First-principles data

According to DFT (LDA), Se<sub>4</sub>TaTe<sub>2</sub>Ti<sub>2</sub> [P3m1] ((0001) biaxial strain, ε = +2%) (remark: doubtful: the average over energy may be far from the value at the Fermi level itself, and can even change the other way) has an electronic density of states near the Fermi level (within about 0.2 eV) of 0.922 states/eV per atom.

According to DFT-r2SCAN, PtS<sub>4</sub>Sn [Pma2] has a ΔH<sub>f</sub> of -0.5 eV atom⁻¹.

At the HLE17 level, 3R-molybdenum diselenide [R3m] (ε_[0001] = +2%, uniaxial) (remark: doubtful) shows an average electron effective mass of 0.78 m₀. In the lab, MoSe2 (1H monolayer, P63/mmc) shows an electron mass of 0.8 m_e (monolayer, temperature dependence of Shubnikov-de Haas oscillation amplitude).

At the DFT-r2SCAN level, Mg<sub>6</sub>S<sub>5</sub>Te [R3] shows a ΔH<sub>f</sub> of -1.5 eV atom⁻¹.

According to DFT-r2SCAN, lakargiite (calcium zirconium oxide) has a cell length a of 5.780 Å, a b of 8.022 Å, a unit-cell edge length c of 5.589 Å, a ρ of 4.596 g/cc, an average nearest-neighbor distance ⟨d<sub>NN</sub>⟩ of 2.147 Å and a minimum distance from O to its nearest neighbors of 2.097 Å. Experimentally, it has a = 4.02 Å (perovskite, pseudocubic cell, on the paper's own axes) and a density of 4.621 g/cm³ (perovskite type, X-ray cell volume).

According to TASK, AgCNO [Cm] has an average electron effective mass of 1.02 m₀.

According to r²SCAN+rVV10, Al<sub>2</sub>Ge<sub>2</sub>S<sub>5</sub> [P-3m1] has an electronic density of states near the Fermi level (within about 0.2 eV) of 0.051 states/eV per atom.

According to SevenNet-0 (machine-learned potential), Ge<sub>2</sub>Mn<sub>3</sub>Sn [P6/mmm] has a frequency of the lowest Γ-point optical mode (negative values denote imaginary frequencies) of 57.34 1/cm.

According to DFT-r2SCAN, MnRh2In [P4/mmm] (-2% biaxial strain in the (001) plane) has a magnetization M of 1.1 Bohr magnetons per atom.

At the AM05 level, CSiTiV [P-3m1] (ε_[0001] = -1.6%, uniaxial) shows a volume per atom of 12 Å³/atom.

According to MGGAC, Mg2La3AlO8 [Amm2] has a calculated band gap of 2.9 eV.

According to DFT-r2SCAN, Ba<sub>2</sub>NaO<sub>6</sub>Pt [P4/mmm] has a volume per atom of 14 Å³/atom.

According to MACE-MPA-0 (machine-learned potential), niobium digermanide [I4/mmm] has a volume per atom of 17 Å³/atom.

According to MACE-MPA-0 (machine-learned potential), mercury(II) phosphide [P4<sub>2</sub>/nmc] (remark: without LO-TO splitting) has a highest Γ-point phonon frequency of 320 1/cm.

At the rev-vdW-DF2 level, monoclinic AlCl6In [C2/c] shows a ⟨d<sub>NN</sub>⟩ (Al site, 6-fold coordination) of 2.347 Å.

According to DFT-HSE06, SSe<sub>4</sub>Sn<sub>4</sub>Sr [Immm] has a ΔH<sub>f</sub> of -0.7 eV atom⁻¹.

At the DFT-PBEsol level, NY<sub>3</sub>Zn [P4/mmm] shows a frequency of the lowest Γ-point optical mode (negative values denote imaginary frequencies) of 105.6 1/cm.

At the DFT-r2SCAN level, SrB2S4 [I4/m] shows an average electron effective mass of 0.46 m₀.

At the DFT-PBEsol level, Au<sub>2</sub>Cs<sub>3</sub>I [P4/mmm] shows a C<sub>13</sub> of 9.20 GPa, a C<sub>33</sub> of 21.64 GPa, a C<sub>44</sub> of 8.89 GPa, a Hill-averaged Poisson ratio of 0.252, an aggregate compressional wave velocity V<sub>P</sub> of 1.968 km/s and an aggregate shear-wave velocity V<sub>S</sub> of 1.133 km/s.

According to DFT-PBEsol, Au5In2Bi2 [P-3m1] has a volume per atom of 23 Å³/atom.

At the PET-OMAD-S (machine-learned potential) level, NiPtBi3 [P21/m] (-0.75% uniaxial strain along [001]) shows an energy relative to the unstrained structure of 0.243 meV atom⁻¹ and a longitudinal stress in uniaxial tension (+) or compression (−) of -0.444 GPa.

At the PBEsol+D3(BJ) level, antifluorite Mg2Ge [Fm-3m] (+2% uniaxial strain along [001]) shows a volume per atom of 21 Å³/atom.

According to OFR2, InB5AsSb5 [P3m1] has an electronic density of states near the Fermi level (within about 0.4 eV) of 0.087 states/eV per atom.

According to DFT-PBEsol, CaGaLaSi [Amm2] has a volume per atom of 25 Å³/atom.